First-principles data

## full-Heusler MnRu2Ge
r²SCAN results
remark: not the ground state
volume: 13 Å³ per atom

## Ba2HfPbO6 (barium hafnium lead oxide) in P4/mmm
SevenNet-l3i5 (machine-learned potential) results
volume: 16 Å³ per atom

## ordered TaMoSe0.5Te3.5 in P3m1
rev-vdW-DF2 results
density: 8.274 g/cm³
mean distance to the nearest neighbour: 2.735 Å
lattice constant a: 3.575 Å
lattice constant c: 27.67 Å
mean distance from the Ta site to its 6 nearest neighbours: 2.748 Å

## TiMo3S6Se2, sheet, biaxially strained in plane by +3%
HSE06 results
remark: doubtful: the step to a band edge, which was taken from another method's bands, may not hold here
calculated band gap: 0.5 eV

## GaAlAsSb in Pmm2
PBE results
longest distance from Al to its first shell of neighbours: 2.659 Å

## Nb2CN in I4/mmm
revPBE results
remark: doubtful: it includes the strain energy of another functional's geometry
formation energy: -0.8 eV per atom

## InAlB2N4 in Pm, +2% biaxial strain in the (010) plane
r²SCAN results
electron effective mass: 0.32 electron masses

## PbBi intermetallic in C2/m, under biaxial strain of +0.8% in the (001) plane
PBE results
volume: 35 Å³ per atom

## GeSi2N4 in Pm
PBEsol results
calculated band gap: 3.6 eV

## InP (indium phosphide) in P6_3mc, at the lattice parameters of InAs
HSE03 results
calculated smallest direct gap: 0.650 eV
experimental value: InP (P63mc): band gap = 1.42 eV (nanostructure, 300 K, photoluminescence)

## WAsBr, sheet, biaxially strained in plane by +1%
rev-vdW-DF2 results
remark: doubtful
electron affinity: 5.0 eV

## cubic Si3N4, under biaxial strain of -1.5% in the (001) plane
PBEsol results
energy relative to the unstrained cell: 7.136 meV/atom
mean in-plane stress, positive in tension: -9.410 GPa

## CaCdO2 (calcium cadmium oxide) in P4/mmm, under biaxial strain of +3.6% in the (001) plane, other dimensions fixed
LDA results
remark: without LO-TO splitting
highest zone-center phonon: 407 cm⁻¹

## ordered In0.5Ga0.5As0.5Sb0.5 in Pmm2
LAK results
remark: doubtful: it includes the strain energy of another functional's geometry
formation energy: -0.3 eV per atom

## ordered In0.75Ga0.25Sb in Pmm2
PBEsol results
lowest optical phonon at the zone centre (negative if imaginary): 37.44 cm⁻¹

## Ba2ZrTiO6 in P4/mmm, +1.5% biaxial strain in the (001) plane
PBE results
strain normal to the (001) plane: -0.892 %

## Cs2SnBrI5 in I4mm, under biaxial strain of +2.4% in the (001) plane
PBEsol results
lattice constant a: 8.319 Å
lattice constant c: 11.13 Å
density: 4.739 g/cm³
mean distance to the nearest neighbour: 3.078 Å
shortest distance from Br to its first shell of neighbours: 2.630 Å
longest distance from Br to its first shell of neighbours: 2.630 Å

## MgBi2O5 (magnesium bismuth oxide) in Cmcm
rSCAN results
density of states within about 0.4 eV of the Fermi level: 0.289 states/eV per atom

## SiGe7 in P-43m, -1% biaxial strain in the (001) plane
PBE results
volume: 23 Å³ per atom

## TaWTe4 (tantalum tungsten telluride), sheet, biaxially strained in plane by +2%
MS2 results
calculated band gap: 0.0 eV

## SnSiGe2 in Pm, Pm order with 44% unlike pairs
GFN1-xTB (tight binding) results
energy relative to the Pm order with 56% unlike pairs: 18.20 meV/atom

## SrAl2HfO6 (strontium aluminum hafnium oxide) in I-42m
SevenNet-l3i5 (machine-learned potential) results
lowest optical phonon at the zone centre (negative if imaginary): -211.5 cm⁻¹

## ScAl3C3 (scandium aluminum carbide) in P6_3/mmc
LDA results
lowest optical phonon at the zone centre (negative if imaginary): 40.04 cm⁻¹

## ordered Zr0.5Ti0.5Cl4 in P2, under biaxial strain of +1% in the (001) plane
r²SCAN+D3(BJ) results
longest distance from Ti to its first shell of neighbours: 2.573 Å
strain normal to the (001) plane: -0.354 %